DFT results

* AgHf2 in I4/mmm, at 6 gigapascals: PBEsol (remark: without LO-TO splitting) highest optical phonon frequency at Γ 171 cm⁻¹
* rock-salt HLi: r²SCAN (remark: without LO-TO splitting) highest optical phonon frequency at Γ 606 cm⁻¹ [experiment: highest zone-centre phonon 590.4 cm⁻¹ (zone-centre TO phonon)]
* Au4C3 in R-3m: PET-OMat-S (machine-learned potential) (remark: doubtful: it relaxed to a cell whose proportions differ from the given one's by over 8%; without LO-TO splitting) highest optical phonon frequency at Γ 499 cm⁻¹
* GeO6SnZn2 in R3: SevenNet-l3i5+D3(BJ) (machine-learned potential) (remark: without LO-TO splitting) highest optical phonon frequency at Γ 679 cm⁻¹
* Au2PbGeSe4 in I-4: PET-MAD-S 1.6 (machine-learned potential) (remark: without LO-TO splitting) highest optical phonon frequency at Γ 234 cm⁻¹
* InN in F-43m: PBEsol (remark: without LO-TO splitting) highest optical phonon frequency at Γ 451 cm⁻¹ [experiment: InN (F-43m): highest zone-centre phonon 457 cm⁻¹ (film, Raman scattering)]
* Fe3SeO6 in R3: PET-OMat-S (machine-learned potential) (remark: without LO-TO splitting) highest optical phonon frequency at Γ 642 cm⁻¹
* GeSi2 in I-4m2, +1% biaxial (001) strain at constant perpendicular cell length: LDA (remark: without LO-TO splitting) highest optical phonon frequency at Γ 470 cm⁻¹
* rock-salt FNa in Fm-3m: PBE (remark: without LO-TO splitting) highest optical phonon frequency at Γ 229 cm⁻¹ [experiment: highest zone-centre phonon 250.5 cm⁻¹]
* IrCo3Si4 in R3, +2% uniaxial strain along [0001]: GFN1-xTB (tight binding) (remark: without LO-TO splitting) highest optical phonon frequency at Γ 386 cm⁻¹
* GeLaRu3Si in P6/mmm: SevenNet-l3i5 (machine-learned potential) (remark: without LO-TO splitting) highest optical phonon frequency at Γ 448 cm⁻¹
* PSc in Fm-3m, at the lattice parameters of ScAs: r²SCAN (remark: without LO-TO splitting) highest optical phonon frequency at Γ 240 cm⁻¹
* Cd2HgMg2S5 in P3m1: PET-OMat-S (machine-learned potential) (remark: without LO-TO splitting) highest optical phonon frequency at Γ 363 cm⁻¹
* HfN2Zr in P4/mmm, at the lattice parameters of HfTiN2: revPBE (remark: without LO-TO splitting) highest optical phonon frequency at Γ 586 cm⁻¹
* Co2Ge2IrNi in P-4m2: SevenNet-l3i5 (machine-learned potential) (remark: without LO-TO splitting) highest optical phonon frequency at Γ 289 cm⁻¹
* S2SeSn4Te in Pm: optB88-vdW (remark: without LO-TO splitting) highest optical phonon frequency at Γ 246 cm⁻¹
* Bi2SSeTe, 2D form, +0.75% in-plane biaxial strain: PBEsol (remark: without LO-TO splitting) highest optical phonon frequency at Γ 224 cm⁻¹
* CGeSi14 in P-42m: PBE (remark: without LO-TO splitting) highest optical phonon frequency at Γ 603 cm⁻¹
* MgO in Fm-3m, at 10 GPa: PBEsol (remark: without LO-TO splitting) highest optical phonon frequency at Γ 446 cm⁻¹ [experiment: MgO (rocksalt, Fm-3m) at ambient pressure: highest zone-centre phonon 401 cm⁻¹ (powder, IR absorption)]
* BaO6SrTa2 in P4/mmm: SevenNet-l3i5 (machine-learned potential) (remark: without LO-TO splitting) highest optical phonon frequency at Γ 603 cm⁻¹
* BN2Sc in P4/mmm, at 6 gigapascals: PBEsol (remark: without LO-TO splitting) highest optical phonon frequency at Γ 754 cm⁻¹
* Cl2Ni, 2D form, +2.4% in-plane biaxial strain: PBEsol (remark: without LO-TO splitting) highest optical phonon frequency at Γ 260 cm⁻¹
* AlO6Sn2Ta in P4/mmm: PBEsol (remark: without LO-TO splitting) highest optical phonon frequency at Γ 749 cm⁻¹
* NiAl7 in C2/m: EAM (force field) (remark: without LO-TO splitting) highest optical phonon frequency at Γ 390 cm⁻¹
* ScYAl2N4 in P-42m: PET-OMAD-S+D3(BJ) (machine-learned potential) (remark: without LO-TO splitting) highest optical phonon frequency at Γ 666 cm⁻¹
* rock-salt HRb: PBEsol (remark: without LO-TO splitting) highest optical phonon frequency at Γ 439 cm⁻¹
* Cu10LaNa in P6/mmm: PET-OMat-S (machine-learned potential) (remark: without LO-TO splitting) highest optical phonon frequency at Γ 275 cm⁻¹
* O6Pb2TiZr in Pmm2, biaxially strained by -1% in the (001) plane: r²SCAN (remark: without LO-TO splitting) highest optical phonon frequency at Γ 741 cm⁻¹
* cubic diamond (C), biaxially strained by +1% in the (001) plane: PBEsol (remark: without LO-TO splitting) highest optical phonon frequency at Γ 1290 cm⁻¹ [experiment: unstrained C (diamond, Fd-3m): highest zone-centre phonon 1332 cm⁻¹ (single crystal, Raman)]
* PbZnTe2 in P-4m2: LDA (remark: without LO-TO splitting) highest optical phonon frequency at Γ 167 cm⁻¹
* Se in P3_121: PBE+D3(BJ) (remark: without LO-TO splitting) highest optical phonon frequency at Γ 203 cm⁻¹ [experiment: highest zone-centre phonon 29.5 meV (trigonal, A1 mode, Raman)]
* Se2Ti, 2D form: r²SCAN+D3(BJ) (remark: without LO-TO splitting) highest optical phonon frequency at Γ 314 cm⁻¹